Calculated properties

LAK run on ZrMoSe₃Te (space group P3m1, no. 156), point defect Sb(Se) (site 2 of 3), on 1 of 12 sublattice sites finished: density of electronic states g(E) within roughly 0.4 eV on either side of the Fermi level = 0.450 states/eV per atom
HSE06 run on HfNi₆Sn (space group P4/mmm, no. 123), point defect Bi(Sn), on 1 of 4 sublattice sites (remark: doubtful: the average over energy may be far from the value at the Fermi level itself, and can even change the other way) finished: density of electronic states g(E) within roughly 0.4 eV on either side of the Fermi level = 0.217 states/eV per atom
BEEF-vdW run on Fe₂AgS₃ (space group Cmce, no. 64) finished: density of electronic states g(E) within roughly 0.4 eV on either side of the Fermi level = 0.806 states/eV per atom
r2SCAN run on L10 VIr, point defect Ga(Ir), 6.25% Ga doping finished: density of electronic states g(E) within roughly 0.4 eV on either side of the Fermi level = 0.898 states/eV per atom
HSE06 run on α-TiAu, point defect Na(Ti), 5% Na doping finished: density of electronic states g(E) within roughly 0.4 eV on either side of the Fermi level = 0.466 states/eV per atom
PBEsol run on Zr₃N₂ (space group R3̄c, no. 167), neutral point defect Bᵢ, cell size N_atoms = 30 finished: density of electronic states g(E) within roughly 0.4 eV on either side of the Fermi level = 0.428 states/eV per atom
HSE06 run on Sc4Pt2PdAg (space group R-3m) finished: density of electronic states g(E) within roughly 0.4 eV on either side of the Fermi level = 0.497 states/eV per atom
PBEsol run on α-cobalt metal (space group P6₃/mmc, no. 194), point defect Ta(Co), on 1 of 36 sublattice sites finished: density of electronic states g(E) within roughly 0.4 eV on either side of the Fermi level = 0.999 states/eV per atom, spin polarisation in the vicinity of the Fermi level = -44.36 %, total spin moment per cell = 52.29 μ_B, maximum local spin moment = 1.676 μ_B
HSE03 run on Ba₃Ag₈ (space group Immm, no. 71), point defect Pd(Ag) (site 1 of 4), on 1 of 24 sublattice sites finished: density of electronic states g(E) within roughly 0.4 eV on either side of the Fermi level = 0.358 states/eV per atom
r2SCAN run on IrCo₇Si₈ (space group R3, no. 146), point defect Fe(Co) (site 3 of 3), on 1 of 14 sublattice sites finished: density of electronic states g(E) within roughly 0.4 eV on either side of the Fermi level = 0.471 states/eV per atom
PBEsol run on CsRbLiCdF₆ (space group F4̄3m, no. 216) (remark: doubtful) finished: density of electronic states g(E) within roughly 0.4 eV on either side of the Fermi level = 0.781 states/eV per atom
PBEsol run on LaAuGa₂Al₄ (space group P4/mmm, no. 123), point defect Hg(Au), 12.5% Hg doping (remark: doubtful) finished: density of electronic states g(E) within roughly 0.4 eV on either side of the Fermi level = 0.313 states/eV per atom
PBEsol+SOC run on CePd₂Ge₂ (space group I4/mmm, no. 139) finished: density of electronic states g(E) within roughly 0.4 eV on either side of the Fermi level = 1.957 states/eV per atom, maximum local spin moment = 0.387 μ_B, maximum magnitude of the site-projected orbital moment = 0.404 μ_B [measured: ordered moment 0.85 μB (for Ce, at 1.8 K, by neutron diffraction, on a polycrystal)]
PBEsol run on AuAl (space group P6̄m2, no. 187), point defect Sn(Al), on 1 of 12 sublattice sites finished: density of electronic states g(E) within roughly 0.4 eV on either side of the Fermi level = 0.281 states/eV per atom
PBEsol run on CaLa₅S₈ (space group I4̄, no. 82) finished: density of electronic states g(E) within roughly 0.4 eV on either side of the Fermi level = 0.526 states/eV per atom
PBEsol run on Sr₃LaPd₄ (space group P4/mmm, no. 123) finished: density of electronic states g(E) within roughly 0.4 eV on either side of the Fermi level = 0.379 states/eV per atom
r2SCAN run on MoPd₄ (space group I4/m, no. 87), neutral point defect Pd(Mo), cell size N_atoms = 30 finished: density of electronic states g(E) within roughly 0.4 eV on either side of the Fermi level = 0.812 states/eV per atom
HSE06 run on BaPtIn₃ (space group P4/nmm, no. 129), neutral point defect V(In) (next to 4 Pt), cell size N_atoms = 30 finished: density of electronic states g(E) within roughly 0.4 eV on either side of the Fermi level = 0.403 states/eV per atom
AM05 run on Ni₂AuSn₄ (space group R3̄m, no. 166) finished: density of electronic states g(E) within roughly 0.4 eV on either side of the Fermi level = 0.382 states/eV per atom
r2SCAN+rVV10 run on ZrNiCu₄ (space group F4̄3m, no. 216), neutral point defect Ni(Cu), cell size N_atoms = 24 finished: density of electronic states g(E) within roughly 0.4 eV on either side of the Fermi level = 0.494 states/eV per atom
HSE03 run on BaCrS₃ (space group P6₃/mmc, no. 194) finished: density of electronic states g(E) within roughly 0.4 eV on either side of the Fermi level = 0.278 states/eV per atom, spin polarisation in the vicinity of the Fermi level = 59.48 %, maximum local spin moment = 2.349 μ_B
PBEsol run on TaRhCu₄ (space group F4̄3m, no. 216), neutral point defect V(Rh), cell size N_atoms = 24 finished: density of electronic states g(E) within roughly 0.4 eV on either side of the Fermi level = 0.474 states/eV per atom
revTPSS run on Re₈CrFeSi₆ (space group I4̄2m, no. 121) finished: density of electronic states g(E) within roughly 0.4 eV on either side of the Fermi level = 0.694 states/eV per atom, spin polarisation in the vicinity of the Fermi level = -0.82 %, maximum local spin moment = 1.798 μ_B
r2SCAN+rVV10 run on Hf₃TaSe₈ (space group P3̄m1, no. 164), neutral point defect Taᵢ, cell size N_atoms = 36 finished: density of electronic states g(E) within roughly 0.4 eV on either side of the Fermi level = 0.371 states/eV per atom
optPBE-vdW run on Sr₂CaZn₃Sn₄ (space group C222, no. 21), point defect La(Sr), on 1 of 6 sublattice sites finished: density of electronic states g(E) within roughly 0.4 eV on either side of the Fermi level = 0.285 states/eV per atom
vdW-DF2 run on ScNi₈Au₃ (space group R3m, no. 160) finished: density of electronic states g(E) within roughly 0.4 eV on either side of the Fermi level = 1.086 states/eV per atom
PBEsol run on BaAgSi (space group P2₁3, no. 198), point defect Sr(Ba), on 1 of 8 sublattice sites finished: density of electronic states g(E) within roughly 0.4 eV on either side of the Fermi level = 0.506 states/eV per atom
r2SCAN run on Hf2Pt9Pd (space group P4/mmm), neutral C interstitial, 24-atom cell (remark: doubtful) finished: density of electronic states g(E) within roughly 0.4 eV on either side of the Fermi level = 0.521 states/eV per atom
HSE06 run on WAl₅ (space group P6₃22, no. 182), point defect Re(Al) (site 3 of 3), on 1 of 30 sublattice sites finished: density of electronic states g(E) within roughly 0.4 eV on either side of the Fermi level = 0.199 states/eV per atom
HSE06 run on Co₃Ni₄Al₇ (space group P4mm, no. 99) finished: density of electronic states g(E) within roughly 0.4 eV on either side of the Fermi level = 0.244 states/eV per atom
PBEsol run on Hf3Ta2NbC6 (space group P-1), neutral C vacancy (next to 3 Hf, 2 Nb and 1 Ta), 24-atom cell finished: density of electronic states g(E) within roughly 0.4 eV on either side of the Fermi level = 0.296 states/eV per atom
r2SCAN+SOC run on La₃Ir₂PtSn₃ (space group P31m, no. 157), point defect Bi(Sn), on 1 of 9 sublattice sites finished: density of electronic states g(E) within roughly 0.4 eV on either side of the Fermi level = 0.416 states/eV per atom